First-principles data

DFT-PBEsol predicts that Pb3Pd2 (#164) has a density of 11.98 g/cm³, a mean distance to the nearest neighbour of 2.890 Å, a lattice constant a of 4.667 Å, a lattice constant c of 6.134 Å and a mean distance from the Pb site to its first shell of neighbours of 3.120 Å.
DFT-PBEsol gives Mg2SeSO8 (#38) a hole mass (harmonic mean over directions) of 2.137 m_e.
PET-OMat-S+D3(BJ) (machine-learned potential) gives GeSi3O8 (C2) (-2% biaxial strain in the (100) plane) a volume of 13.5 Å³/atom.
GFN1-xTB (tight binding) predicts that W3ZrS4Se4 (P-6m2) (+1.2% biaxial strain in the (0001) plane) (remark: doubtful: it relaxed to a cell whose proportions differ from the given one's by over 8%) has an energy relative to the unstrained cell of 2.925 meV/atom and a mean in-plane stress, positive in tension of 2.200 GPa.
DFT-PBE predicts that CoFe2B (#82) has a lattice constant a of 8.503 Å and a lattice constant c of 4.229 Å.
DFT (LDA) gives CuNi (#141) a computed band gap of 0.00 eV.
DFT-PBEsol gives VNbTi2N4 (#12) (+2.4% biaxial strain in the (001) plane) a lattice constant a of 10.16 Å, a lattice constant b of 3.059 Å, a lattice constant c of 5.084 Å, a density of 6.305 g/cm³, a mean distance to the nearest neighbour of 2.068 Å and a shortest distance from Ti to its first shell of neighbours of 2.026 Å.
PBE+U predicts that a sheet of CoFeO4 (remark: doubtful) has a work function of 7.01 eV.
DFT-PBEsol gives ordered Cd0.75Hg0.25Se (#156) (remark: doubtful: the gap is so narrow that the bands may be crossed or inverted) a computed band gap of 0.02 eV.
DFT-PBE gives MnTb2Ge2 (#12) a formation energy of -0.68 eV/atom.
PET-MAD-S 1.6 (machine-learned potential) predicts that MoSiC2 (P3m1) has a lowest optical phonon at the zone centre (negative if imaginary) of 76.93 cm⁻¹.
In the lab, TiSi2 (Fddd) shows a volume of 14.14 Å³/atom (diffraction). DFT-PBEsol predicts that C54 TiSi2 (Fddd) has a volume of 13.8 Å³/atom.